SrIr2O6 (P-31m, No. 162) was studied in SevenNet-0 (machine-learned potential), where its volume equals 14.3 Å³ per atom.
M'-type lutetium tantalate was studied in PET-OMAD-S (machine-learned potential), where its volume equals 12.5 Å³ per atom. Measurements on LuTaO4 (P2/c) find a volume of 11.92 Å³/atom (diffraction).
CoZnSb (F-43m, No. 216) was studied in DFT-LDA, where its volume equals 15.9 Å³ per atom.
BaTa2Se6 (P-31m, No. 162) was studied in DFT-LDA, where its volume equals 27.7 Å³ per atom.